Simulation summary

Within PBE+D3(BJ), MgSn5O6 (P4mm) is found to have a volume of 17.3 Å³/atom.
WV (Cmmm, #65) (under biaxial strain of +1% in the (001) plane) was studied in MACE-MPA-0 (machine-learned potential), where its energy relative to the unstrained cell equals 4.096 meV/atom and its mean in-plane stress, positive in tension equals 4.335 GPa.
Ti₄FeMnO₈ (F4̄3m, #216) was studied in PBEsol, where its net moment equals 0.50 μB/atom.
PdSeS (P2₁/c, #14) was studied in rev-vdW-DF2, where its lowest optical phonon at the zone centre (negative if imaginary) equals 41.73 cm⁻¹.
Within PBE+U, K2CoC2O6 (Fdd2) is found to have a largest spin moment on one atom of 2.690 μB.
Within SevenNet-0 (machine-learned potential), m-hafnium oxide is found to have a shear modulus (Hill average) of 90.47 GPa, a Young's modulus (Hill average) of 230.2 GPa, an energy relative to the Pca21 structure of -24.77 meV/atom, a Poisson's ratio (Hill average) of 0.272, a longitudinal speed of sound in a polycrystal of 5.372 km/s and a transverse speed of sound in a polycrystal of 3.005 km/s. When HfO2 (P21/c) is measured, the shear modulus is 109.2 GPa (powder, sonic resonance at room temperature) and the Young's modulus is 240 GPa (monoclinic, 298 K). When HfO2 (phase not stated) is measured, the Poisson's ratio is 0.25 (bulk value).
CoPtGe3 (Pnma) was studied in PBE, where its volume equals 16.1 Å³/atom.
WTaCN (Pmm2, #25) was studied in MACE-MPA-0 (machine-learned potential), where its volume equals 10.6 Å³/atom.